Calculated properties

| Formula | Space group | Case | Theory | Remark | Result | experiment |
|---|---|---|---|---|---|---|
| β-Ga2O3 | C2/m | (100) surface, 17.9 Å film | DFT (LDA) | - | electron affinity χ 5.20 eV | electron affinity 4 eV (single crystal, (100) face, photoemission spectroscopy) |
| HCdOCl | P63mc | neutral H vacancy, 32-atom cell | RPBE | - | net μ_spin per cell 1 μ_B; maximum local spin moment 0.851 μ_B | - |
| Hf4CN3 | Pm-3m | neutral C vacancy (V_C), 32-atom cell | DFT-r2SCAN | - | electronic density of states near the Fermi level (within about 0.4 eV) 0.306 states/eV per atom | - |
| GaAlNAs | P3m1 | (11-20) slab, 5.4 Å film | DFT-r2SCAN | doubtful: it includes the strain energy of another functional's geometry | surface energy γ 0.49 J m-2 | - |
| NaCu4S4 | P-3m1 | - | SCAN | - | electronic density of states near the Fermi level (within about 0.4 eV) 0.253 states/eV per atom | - |
| BiSbSe2Te | R-3m | 2D form, 3 layers | PBE+D3(BJ) | - | mean nearest-neighbor separation 2.904 Å; separation of the outermost nuclei along the surface normal 26.48 Å; average interlayer distance d 9.632 Å | - |
| TiSnS3Se | P3m1 | - | DFT-HSE06 | - | computed maximum gap around the Fermi energy 0.698 eV; computed highest occupied to lowest unoccupied eigenvalue gap 0.698 eV | - |
| RbAu4In2 | I4/mcm | neutral In vacancy, 28-atom cell, from the pure elements | PET-OMAD-S (machine-learned potential) | - | E_form 1.63 eV | - |
| MgZnSi2O6 | R3 | In substitutional on Si (In_Si) (site 1 of 2), 1 in 8 | DFT (LDA) | - | a 4.798 Å; c 13.58 Å; mean dopant-site bond length (CN = 6) 2.095 Å; ΔV/V (per-atom volumes) 3.657 % | - |
| Ga4Se3S | Cm | 2D form, 1 layer | HSE06@PBE | - | computed band gap 2.95 eV | - |
| CuS2 | Pnnm | - | DFT-PBE | - | volume 16.7 Å^3/atom | CuS2 (P21): volume 15.50 Å³/atom (293 K, diffraction) |
| Hf2Ti2CN3 | R-3m | - | DFT-PBE | doubtful: it includes the strain energy of another functional's geometry | formation energy -1.62 eV atom⁻¹ | - |
| HfTa2C3 | P-3m1 | W substituting for Ta, 1 in 8 | PET-OMat-S (machine-learned potential) | - | substitutional energy 1.65 eV | - |
| cubic Ag2O | - | F substitutional on O (F_O), 1 in 8 | SevenNet-0 (machine-learned potential) | - | substitutional energy -0.60 eV | - |
| ZrTi3Si8 | Amm2 | Al substitutional on Si (Al_Si) (next to 2 Si, 4 Ti and 2 Zr), 1 in 24 | DFT-PBEsol | - | electronic density of states near the Fermi level (within about 0.4 eV) 0.276 states/eV per atom | - |
| Mg6SeTe5 | P-3m1 | - | PET-MAD-S 1.6+D3(BJ) (machine-learned potential) | - | volume 24.7 Å^3/atom | - |
| InGaAs2 | Cm | (010) surface, 6.3 Å film | DFT-PBE | - | electron affinity χ 4.50 eV | - |
| Mg | Cmcm | - | DFT-PBE | - | a 3.202 Å; lattice parameter b 5.516 Å; c 5.181 Å; crystal density 1.764 g/cm^3; mean nearest-neighbor separation 3.179 Å; average nearest-neighbor distance around Mg (CN = 12) 3.186 Å | Mg (hexagonal, P63/mmc): density 1.7 g/cm³ |
| W4S5Se3 | Pm | neutral S vacancy (site 2 of 5), 24-atom cell | PBE+D3(BJ) | - | computed maximum gap around the Fermi energy 0.220 eV; computed highest occupied to lowest unoccupied eigenvalue gap 0.220 eV | - |
| Ga2SeS | R3m | 2D form, 3 layers | HSE06@PBE | doubtful | electron affinity χ 4.24 eV | - |
| WTiO4 | Pmma | (100) slab, 7.9 Å film | optB86b-vdW+U | - | work function φ 4.67 eV | - |
| CrFeTe2 | P-3m1 | - | DFT-PBEsol | - | magnetization M 1.01 μB/atom | - |
| NbMn | R-3m | (10-10) slab, 3.4 Å film | MACE-MPA-0 (machine-learned potential) | - | surface energy γ 1.70 J m-2 | - |
| Mo2SeTe3 | P3m1 | neutral Te vacancy (site 2 of 3), 24-atom cell | rev-vdW-DF2 | - | average outward displacement of the defect's nearest neighbors -0.047 Å; largest atomic shift in the host crystal 0.069 Å | - |
| Li5In4 | P-3m1 | (11-20) slab, 9.4 Å film | DFT (LDA) | - | electronic density of states near the Fermi level (within about 0.2 eV) 0.336 states/eV per atom | - |
| Ba2LaCu3O6 | P4/mmm | neutral O vacancy (V_O) (5-fold site), 24-atom cell, from the pure elements | DFT-PBEsol | - | E_form 4.14 eV | - |
| rutile VO2 | P42/mnm | (100) slab, 4.5 Å film | DFT-r2SCAN | doubtful: it includes the strain energy of another functional's geometry | surface energy γ 0.89 J m-2 | - |
| SnPbSeTe | P4/nmm | (100) slab, 4.4 Å film | LAK | doubtful: it includes the strain energy of another functional's geometry | surface energy γ 0.13 J m-2 | - |
| SnCuO2 | P4mm | 2D form, 2 layers | DFT (LDA) | doubtful: it includes the strain energy of another functional's geometry | cleavage energy Ecl 0.18 J m-2 | - |
| CeLaTe6 | Amm2 | 2D form, 2 layers | DFT-r2SCAN | - | magnetization M 0.09 μB/atom | - |
| HfZrN2 | P-3m1 | Ta substituting for Hf (site 1 of 2), 11.1% Ta | DFT-PBEsol | - | electronic density of states near the Fermi level (within about 0.4 eV) 0.320 states/eV per atom | - |
| Cd2H3F | Pn-3m | - | PET-MAD-S 1.6 (machine-learned potential) | - | highest Γ-point phonon frequency of the simulation cell 913.8 cm-1 | - |